Simulation summary

DFT (PBEsol) run on tetragonal NdNi2Si2 (I4/mmm) finished: density of states within about 0.2 eV of the Fermi energy = 2.196 states/eV per atom, electron spin polarization in an energy window around E_F = 62.03 %, largest atomic spin magnetic moment = 2.931 Bohr magnetons
DFT (r2SCAN) run on rock salt scandium nitride, biaxially strained by -3% in the (001) plane finished: calculated bandgap energy = 0.16 eV; vs experimental value: unstrained ScN (Fm-3m): band gap 0.9 eV
EAM (force field) run on CoAgCu2 (Pmm2) finished: V/N = 13.3 Å3/atom
DFT (PBE) run on rhombohedral ZrTi2MoN4 (R3m), [0001]–[1-100] shear strain: +2.25% finished: mean nearest-neighbor separation = 2.148 Å, minimum first-shell distance around Zr = 2.233 Å, longest Zr–neighbour distance in the first coordination sphere = 2.274 Å
revTPSS run on tetragonal Fe2CoMn (P4/mmm) (remark: doubtful: it includes the strain energy of another functional's geometry) finished: heat of formation = 0.03 eV per atom
DFT (PBE) run on tetragonal CrC (chromium monocarbide) (I4/mmm), with the lattice vectors of CrN finished: magnetic moment per atom = 0.00 μ_B/atom
DFT (r2SCAN) run on rhombohedral Fe3SO6 (R3), P = 5 GPa finished: volume change = -7.229 %
DFT (PBEsol) run on hexagonal MgZn2Te3 (P63mc) finished: density ρ = 5.019 g/cm3, mean nearest-neighbor separation = 2.653 Å, a = 4.354 Å, cell length c = 21.68 Å, average of the 4 shortest interatomic distances from the Mg site = 2.748 Å
SevenNet-0 (machine-learned potential) run on orthorhombic Ni2AlAs (Pmc21), biaxially strained by +3% in the (100) plane finished: strain-induced change in total energy = 5.501 meV/atom, ⟨σ_∥⟩ (tension positive) = 2.047 GPa
GFN1-xTB (tight binding) run on trigonal Mo2S3Se (P3m1) (remark: doubtful: it relaxed to a cell whose proportions differ from the given one's by over 8%) finished: V/N = 18.5 Å3/atom
DFT (r2SCAN) run on Zr3TiO6Te2 (Pm) finished: a = 6.154 Å, b = 3.623 Å, cell length c = 9.121 Å, density ρ = 5.516 g/cm3, mean nearest-neighbor separation = 2.135 Å, conventional-cell β = 95.21 °
rev-vdW-DF2 run on orthorhombic InGaO2 (Pna21) finished: density ρ = 5.585 g/cm3, mean nearest-neighbor separation = 1.984 Å, a = 5.436 Å, b = 8.041 Å, cell length c = 5.890 Å, shortest distance between gallium and a neighbouring atom = 1.836 Å
SevenNet-0 (machine-learned potential) run on monoclinic Rh2NiCu2Al5 (C2/m) finished: B_0 = 133 GPa
PBE+U run on orthorhombic NaMnPbO4 (Cmcm) finished: magnetic moment per atom = 0.29 μ_B/atom
DFT (PBEsol) run on rhombohedral Sb2MnFeO6 (R3), uniaxial [0001] strain of +2% finished: density of states within about 0.2 eV of the Fermi energy = 0.329 states/eV per atom, electron spin polarization in an energy window around E_F = -100 %, largest atomic spin magnetic moment = 3.643 Bohr magnetons, strain-induced change in total energy = 0.965 meV/atom, uniaxial stress (+ tensile, − compressive) = 1.654 GPa
HSE06@PBE run on CaSnO3 (R3m) finished: calculated bandgap energy = 3.59 eV; vs experimental value: CaSnO3 (Pnma): band gap 4.6 eV (powder, diffuse reflectance)